rhombohedral thallium bismuth sulfide [R3̄m] by r2SCAN0 → unit-cell edge length a 4.103 Å, c lattice constant 22.339 Å; vs experimental value: a = 4.15 Å (rhombohedral, hexagonal axes)
chalcopyrite manganese germanium diarsenide by PBE → unit-cell edge length a 5.823 Å, c lattice constant 11.146 Å
cubic Co₂MnSn [Fm3̄m] by PBE+D3 → unit-cell edge length a 5.926 Å; vs experimental value: a = 5.984 Å
tetragonal Sr₃Cu₂Sc₂O₅S₂ [I4/mmm] by PBE0 → unit-cell edge length a 4.066 Å, c lattice constant 26.032 Å; vs experimental value: a = 4.07, c = 26.02 Å (powder X-ray diffraction)